Calculated properties

1. YGaN2 in P-4m2: DFT (PBEsol) bulk modulus 138 GPa
2. zinc-blende boron phosphide, +1.12% shear, axes [110] and [001]: DFT (PBEsol) bulk modulus 169 GPa [experiment: unstrained BP (zinc blende, F-43m): bulk modulus = 173 GPa (elastic measurements)]